Simulation summary

PBEsol run on rhombohedral AgLiO6Ta2 (R32, #155), periodic 1/1 multilayer finished: hole mass (harmonic mean over directions) = 1.873 m_e
MACE-MPA-0 (machine-learned potential) run on tetragonal PbTiO3 (P4mm) finished: volume = 14.4 Å³/atom [experiment: volume = 12.63 Å³/atom (diffraction)]
PET-MAD-S 1.6 (machine-learned potential) run on monoclinic GeSi3Ta2Ti2 (Pm, #6) finished: formation energy = -0.38 eV/atom
LDA run on SiTe2, sheet, bilayer, 180° twist, Te on top of Si finished: density of states within about 0.2 eV of the Fermi level = 0.449 states/eV per atom
PBE+D3(BJ) run on hexagonal MoS2Se2W (P-6m2, #187), periodic 4/4 multilayer finished: computed band gap = 0.45 eV [experiment: MoS2Se2W (alloy, P63/mmc): optical gap = 1.74 eV (nanostructure, UV-Vis absorbance)]
vdW-DF-cx run on trigonal AuB2C2In (P-3m1, #164) (remark: doubtful: it includes the strain energy of another functional's geometry) finished: formation energy = 0.50 eV/atom
PBE+D3 run on trigonal GaLiSe2 (P-3m1, #164) finished: hole mass (harmonic mean over directions) = 0.406 m_e
mBJ run on A-type Lu2O3 (P-3m1) finished: electron effective mass = 0.51 m_e
GFN1-xTB (tight binding) run on Al3PAs2 (I-4m2) finished: volume = 21.5 Å³/atom
PBEsol run on trigonal Al2AsB2N2P (P3m1, #156), periodic 1/1 multilayer finished: hole mass (harmonic mean over directions) = 0.320 m_e
PW91 run on orthorhombic GePt2Si (Pmn2_1, #31) finished: density of states within about 0.4 eV of the Fermi level = 0.271 states/eV per atom
PET-OMAD-S (machine-learned potential) run on orthorhombic HfLi2Ta (Pmm2, #25) finished: formation energy = 0.38 eV/atom
PBE run on monoclinic AlAsGaP (Pc, #7), periodic 2/2 multilayer finished: hole mass (harmonic mean over directions) = 0.256 m_e
r2SCAN run on trigonal Bi2Cu2InPd2Sn (P3m1, #156), periodic 1/1 multilayer finished: density of states within about 0.4 eV of the Fermi level = 0.356 states/eV per atom
PBE+D3(BJ) run on STeW, sheet, parallel bilayer, S-on-W stacking finished: binding energy of the two layers = 0.602 J/m²
LDA run on Te2V, sheet finished: formation energy = -0.24 eV/atom
HSE06@PBE run on orthorhombic HfLaO6RbZr (Amm2, #38), periodic 2/2 multilayer finished: computed band gap = 5.17 eV
LDA run on A15 GeMo3 finished: density of states within about 0.4 eV of the Fermi level = 0.467 states/eV per atom
MACE-MPA-0 (machine-learned potential) run on cubic NiV3 (Pm-3n, #223) finished: formation energy = -0.15 eV/atom
PBEsol run on CuAu-ordered AsGa2Sb (P-4m2, #115), periodic 1/1 multilayer (remark: doubtful: the k-mesh, or the interpolation on it, may be too coarse) finished: shear modulus (Hill average) = 31.70 GPa, Young's modulus (Hill average) = 80.30 GPa, Poisson's ratio (Hill average) = 0.267, Vickers hardness (empirical estimate) = 4.787 GPa, longitudinal speed of sound in a polycrystal = 4.313 km/s, transverse speed of sound in a polycrystal = 2.433 km/s
HSEsol run on InSe, sheet, two layers, parallel, Se over Se finished: computed band gap = 1.90 eV
rev-vdW-DF2 run on FeI2, sheet, two layers, parallel, I over I finished: lattice constant a = 3.955 Å, mean distance to the nearest neighbour = 2.802 Å, height between the outermost atoms = 10.60 Å, spacing of the two layers' centres = 7.349 Å
PBEsol run on tetragonal AlAs2GaIn2Sb2 (P-4m2, #115), periodic 4/4 multilayer finished: volume = 28.3 Å³/atom
SCAN run on cubic H7Hf4O (P-43m, #215) finished: density of states within about 0.4 eV of the Fermi level = 0.283 states/eV per atom